Within r²SCAN, MgSe<sub>2</sub> (Pnnm, no. 58) is found to have a volume of 23.1 Å³ per atom.
Within CHGNet 0.3.0 (machine-learned potential), CuBr (P63mc) (at 3 GPa) is found to have a volume of 21.8 Å³ per atom. In the lab, CuBr (P63mc) at ambient pressure shows a volume of 23.77 Å³/atom (diffraction).
Pt<sub>2</sub>Cu<sub>3</sub>Ga<sub>2</sub> (R3m, no. 160) (+1.5% uniaxial strain parallel to [0001]) was studied in PBEsol, where its volume equals 13.7 Å³ per atom.
Within LDA, LiHfIrSn (F-43m, no. 216) is found to have a volume of 15.9 Å³ per atom.
Cr3FeS4 (I-42m) was studied in r²SCAN (remark: doubtful: the cell isn't fully relaxed), where its volume equals 20.7 Å³ per atom.
Within PBEsol, cubic tantalum monocarbide (-3.6% biaxial strain parallel to (111)) is found to have a volume of 10.4 Å³ per atom. Measurements on unstrained TaC (Fm-3m) find a volume of 11.04 Å³/atom (diffraction).
Within HSE06, NaFeS<sub>2</sub> (I-42d, no. 122) is found to have a volume of 23.4 Å³ per atom. In experiments on NaFeS2 (I222), the volume is 22.84 Å³/atom (diffraction).
Within PBEsol, La<sub>2</sub>Pd<sub>2</sub>Ag (Cmmm, no. 65) (-2% biaxial strain parallel to (001)) is found to have a volume of 23.1 Å³ per atom.